| compound | space group | system | method | remark | result | expt. |
|---|---|---|---|---|---|---|
| V2AlC MAX phase | P63/mmc | (10-10) surface, 5.0 Å film | r2SCAN | doubtful: it includes the strain energy of another functional's geometry | specific surface energy 3.0 J m⁻² | - |
| pyrochlore lanthanum zirconate | - | - | PBE | - | formation enthalpy -3.5 eV atom⁻¹ | formation enthalpy -4102 kJ/mol (powder, 298 K, high-temperature oxide melt drop solution calorimetry) |